First-principles data

When Ta7Fe9Sb8 in #216 is calculated with r2SCAN meta-GGA, the max. atomic moment is 3.11 μB, the saturation magnetisation μ_0M_s is 0.08 T and the magnetic energy difference ΔE = E_other − EFM (lowest-energy other order) is 42 meV per magnetic atom. When KFePt2O6 in #162 is calculated with r2SCAN+U (remark: the magnetic order is undecided), the max. atomic moment is 3.99 μB, the saturation magnetisation μ_0M_s is 0.37 T and the magnetic energy difference ΔE = E_other − EFM (lowest-energy other order) is 0.0 meV per magnetic atom. We ran HSE06 hybrid DFT on GdBiFe2O6 in #31 (remark: the magnetic order is undecided) and found that its max. atomic moment is 6.87 μB, its saturation magnetisation μ_0M_s is 0.00 T and its magnetic energy difference ΔE = E_other − EFM (lowest-energy other order) is -127 meV per magnetic atom. We ran r2SCAN+U on FeScF5 in #15 and found that its max. atomic moment is 3.45 μB, its saturation magnetisation μ_0M_s is 0.00 T and its magnetic energy difference ΔE = E_other − EFM (lowest-energy other order) is -2 meV per magnetic atom. When Mg4VO5 in #166 is calculated with r2SCAN+U, the max. atomic moment is 2.17 μB, the saturation magnetisation μ_0M_s is 0.00 T and the magnetic energy difference ΔE = E_other − EFM (lowest-energy other order) is -284 meV per magnetic atom. When Ba4SrFeOs2O12 in #75 is calculated with r2SCAN+U, the max. atomic moment is 3.85 μB, the saturation magnetisation μ_0M_s is 0.16 T and the magnetic energy difference ΔE = E_other − EFM (lowest-energy other order) is -65 meV per magnetic atom. When TiTaO4 in #35 is calculated with r2SCAN meta-GGA (remark: the magnetic order is undecided), the max. atomic moment is 0.66 μB, the saturation magnetisation μ_0M_s is 0.17 T, the magnitude of the spin polarisation of the Fermi-level density of states is 100 % and the magnetic energy difference ΔE = E_other − EFM (lowest-energy other order) is 1 meV per magnetic atom. We ran r2SCAN meta-GGA on LiCu2Mn6Te9 in #59 and found that its max. atomic moment is 4.08 μB, its saturation magnetisation μ_0M_s is 0.00 T, its magnitude of the spin polarisation of the Fermi-level density of states is 0.00 % and its magnetic energy difference ΔE = E_other − EFM (lowest-energy other order) is -78 meV per magnetic atom. We ran r2SCAN+U on BaCoO2 in #152 and found that its max. atomic moment is 2.38 μB, its saturation magnetisation μ_0M_s is 0.00 T and its magnetic energy difference ΔE = E_other − EFM (lowest-energy other order) is -73.7 meV per magnetic atom. We ran r2SCAN meta-GGA on Co2H in #164 and found that its max. atomic moment is 1.72 μB, its saturation magnetisation μ_0M_s is 1.69 T, its magnitude of the spin polarisation of the Fermi-level density of states is 64 % and its magnetic energy difference ΔE = E_other − EFM (lowest-energy other order) is 94 meV per magnetic atom. We ran r2SCAN+U on Mn3TiO8 in P-1 (remark: the magnetic order is undecided) and found that its max. atomic moment is 2.65 μB, its saturation magnetisation μ_0M_s is 0.67 T and its magnetic energy difference ΔE = E_other − EFM (lowest-energy other order) is -6 meV per magnetic atom. We ran HSE06 hybrid DFT on MnGe2O6 in #58 and found that its max. atomic moment is 2.57 μB, its saturation magnetisation μ_0M_s is 0.00 T and its magnetic energy difference ΔE = E_other − EFM (lowest-energy other order) is -3 meV per magnetic atom. When Ti2TaNb4 in #166 is calculated with r2SCAN meta-GGA, the max. atomic moment is 0.64 μB, the saturation magnetisation μ_0M_s is 0.14 T, the magnitude of the spin polarisation of the Fermi-level density of states is 14 % and the magnetic energy difference ΔE = E_other − EFM (lowest-energy other order) is 6 meV per magnetic atom. We ran r2SCAN meta-GGA on Ta9Fe21Al10 in #129 (remark: the magnetic order is undecided) and found that its max. atomic moment is 2.66 μB, its saturation magnetisation μ_0M_s is 0.19 T, its magnitude of the spin polarisation of the Fermi-level density of states is 33 % and its magnetic energy difference ΔE = E_other − EFM (lowest-energy other order) is 0.0 meV per magnetic atom. We ran r2SCAN+U on alpha-vanadium oxysulfate and found that its max. atomic moment is 0.73 μB, its saturation magnetisation μ_0M_s is 0.15 T and its magnetic energy difference ΔE = E_other − EFM (lowest-energy other order) is 0.6 meV per magnetic atom. We ran r2SCAN+rVV10 on NiPSe3 (nickel phosphorus triselenide) in #12 and found that its max. atomic moment is 1.32 μB, its saturation magnetisation μ_0M_s is 0.00 T and its magnetic energy difference ΔE = E_other − EFM (lowest-energy other order) is -63 meV per magnetic atom. When CsCoO2 in I-42d is calculated with r2SCAN+U, the max. atomic moment is 2.72 μB, the saturation magnetisation μ_0M_s is 0.00 T and the magnetic energy difference ΔE = E_other − EFM (lowest-energy other order) is -295 meV per magnetic atom. Experiment gives CsCoO2 (Cmce) an ordered moment of 2.628 μB (for Co, 300 K, neutron powder diffraction). We ran r2SCAN meta-GGA on Co3TiO8 in #71 and found that its max. atomic moment is 0.63 μB, its saturation magnetisation μ_0M_s is 0.32 T, its magnitude of the spin polarisation of the Fermi-level density of states is 100 % and its magnetic energy difference ΔE = E_other − EFM (lowest-energy other order) is 27 meV per magnetic atom. We ran r2SCAN meta-GGA on Hf3Mn in Cmcm and found that its max. atomic moment is 3.45 μB, its saturation magnetisation μ_0M_s is 0.00 T, its magnitude of the spin polarisation of the Fermi-level density of states is 0.00 % and its magnetic energy difference ΔE = E_other − EFM (lowest-energy other order) is -26 meV per magnetic atom. When Ta6WMnFe8Sb8 in #216 is calculated with r2SCAN meta-GGA, the max. atomic moment is 3.75 μB and the magnetic energy difference ΔE = E_other − EFM (lowest-energy other order) is 5 meV per magnetic atom. When Fe5F18 in P-31m is calculated with r2SCAN+U, the max. atomic moment is 4.08 μB, the saturation magnetisation μ_0M_s is 0.06 T and the magnetic energy difference ΔE = E_other − EFM (lowest-energy other order) is -56 meV per magnetic atom. We ran r2SCAN meta-GGA on Gd2CoOsB4 in #11 and found that its max. atomic moment is 7.02 μB, its saturation magnetisation μ_0M_s is 1.55 T, its magnitude of the spin polarisation of the Fermi-level density of states is 46 % and its magnetic energy difference ΔE = E_other − EFM (lowest-energy other order) is -26 meV per magnetic atom. When Sc2Tc3Ni in #194 is calculated with r2SCAN meta-GGA, the max. atomic moment is 0.21 μB, the saturation magnetisation μ_0M_s is 0.06 T, the magnitude of the spin polarisation of the Fermi-level density of states is 3 % and the magnetic energy difference ΔE = E_other − EFM (lowest-energy other order) is 5 meV per magnetic atom. When KMn3N in #123 is calculated with r2SCAN meta-GGA, the max. atomic moment is 3.65 μB, the saturation magnetisation μ_0M_s is 0.60 T, the magnitude of the spin polarisation of the Fermi-level density of states is 21 % and the magnetic energy difference ΔE = E_other − EFM (lowest-energy other order) is -88 meV per magnetic atom. When Ba3Mn2O8 (barium hypomanganate) in #166 is calculated with r2SCAN+U, the max. atomic moment is 1.53 μB, the saturation magnetisation μ_0M_s is 0.00 T and the magnetic energy difference ΔE = E_other − EFM (lowest-energy other order) is -1.9 meV per magnetic atom. We ran r2SCAN meta-GGA on MnCu7 in #12 (remark: the magnetic order is undecided) and found that its max. atomic moment is 3.83 μB, its saturation magnetisation μ_0M_s is 0.50 T, its magnitude of the spin polarisation of the Fermi-level density of states is 9 % and its magnetic energy difference ΔE = E_other − EFM (lowest-energy other order) is 4 meV per magnetic atom. When Hf2Nb7V2Tc in #123 is calculated with r2SCAN meta-GGA, the max. atomic moment is 1.35 μB, the saturation magnetisation μ_0M_s is 0.00 T, the magnitude of the spin polarisation of the Fermi-level density of states is 0.00 % and the magnetic energy difference ΔE = E_other − EFM (lowest-energy other order) is -28.4 meV per magnetic atom. We ran r2SCAN meta-GGA on VGe2 (vanadium digermanide) in #180 and found that its max. atomic moment is 0.43 μB, its saturation magnetisation μ_0M_s is 0.11 T, its magnitude of the spin polarisation of the Fermi-level density of states is 34 % and its magnetic energy difference ΔE = E_other − EFM (lowest-energy other order) is 7 meV per magnetic atom. We ran r2SCAN+U on La2Ni2O5 in #15 and found that its max. atomic moment is 1.62 μB, its saturation magnetisation μ_0M_s is 0.00 T and its magnetic energy difference ΔE = E_other − EFM (lowest-energy other order) is -25 meV per magnetic atom. We ran r2SCAN+U on MnTiGeO5 in P-1 and found that its max. atomic moment is 4.17 μB, its saturation magnetisation μ_0M_s is 0.00 T and its magnetic energy difference ΔE = E_other − EFM (lowest-energy other order) is -2 meV per magnetic atom. We ran r2SCAN meta-GGA on Cu2Re3O9 in #191 and found that its max. atomic moment is 0.52 μB, its saturation magnetisation μ_0M_s is 0.00 T, its magnitude of the spin polarisation of the Fermi-level density of states is 0.00 % and its magnetic energy difference ΔE = E_other − EFM (lowest-energy other order) is -19 meV per magnetic atom. We ran r2SCAN+rVV10 on CrMoSe2S2 in #187 and found that its max. atomic moment is 2.08 μB, its saturation magnetisation μ_0M_s is 0.00 T and its magnetic energy difference ΔE = E_other − EFM (lowest-energy other order) is -234 meV per magnetic atom.